Calculated properties

As measured, AgI (wurtzite, P63mc) has a band gap of 2.8 eV (300 K). Within revPBE, AgI (space group Fm-3m) is found to have a calculated direct band gap of 2.707 eV.
Within MACE-MPA-0 (machine-learned potential), GeSi2O6 (space group C2) is found to have a cell volume per atom of 14 Å³/atom.
Within DFT (PBE), maslovite (PtBiTe) (biaxial ε∥ = +0.5%, (001) plane) is found to have a mean density of states in a window of roughly ±0.4 eV centred on EF of 0.464 states/eV per atom, a ΔE vs. the undeformed cell of 0.569 meV atom⁻¹ and a mean in-plane normal stress in the tension-positive convention of 0.721 GPa.
GdLaPd4 (space group F-43m) (biaxial ε∥ = +1%, (001) plane) was studied in DFT (PBEsol) (remark: doubtful), where its mean density of states in a window of roughly ±0.2 eV centred on EF equals 0.464 states/eV per atom and its spin polarization near the Fermi level equals -29.57 %.
Within DFT (LDA), Cu2IrGa (space group Fm-3m) (P = 15 GPa) is found to have a calculated band gap of 0.0 eV.
In experiments on Mg0.5Zn0.5O (alloy, P63mc), the band gap is 4.5 eV (film). Within AM05, ordered Mg0.5Zn0.5O (space group P3m1) is found to have a calculated band gap of 1.8 eV.
Within hybrid DFT (HSE06), Sc2AlIn3N6 (space group P2/m) is found to have a calculated direct band gap of 2.270 eV.
Mn3Cd3O8 (space group C2/m) was studied in DFT (LDA) (remark: doubtful), where its mean density of states in a window of roughly ±0.4 eV centred on EF equals 0.232 states/eV per atom and its spin polarization near the Fermi level equals 28.89 %.
Within DFT (PBE), Ta2Ir (space group I4/mcm) is found to have a mean density of states in a window of roughly ±0.2 eV centred on EF of 0.856 states/eV per atom, a GH of 77.18 GPa, a Young's modulus (Voigt–Reuss–Hill average) of 209.4 GPa, an elastic constant C11 of 359.1 GPa, an elastic constant C12 of 210.1 GPa and an elastic constant C13 of 158.4 GPa.
Ge4SSe2Te (space group Pm) (under uniaxial strain of -0.75% in the [100] direction) was studied in PBE0@PBE, where its calculated band gap equals 1.7 eV.
Within SevenNet-l3i5 (machine-learned potential), Ga2BC2 (space group I4/mmm) is found to have a ΔEf of 0.6 eV per atom.
SrAl2Ag (space group P4/mmm) was studied in DFT (PBEsol), where its mean density of states in a window of roughly ±0.2 eV centred on EF equals 0.317 states/eV per atom, its GH equals 27.74 GPa, its Young's modulus (Voigt–Reuss–Hill average) equals 71.21 GPa, its elastic constant C11 equals 64.23 GPa, its elastic constant C12 equals 41.94 GPa and its elastic constant C13 equals 48.13 GPa.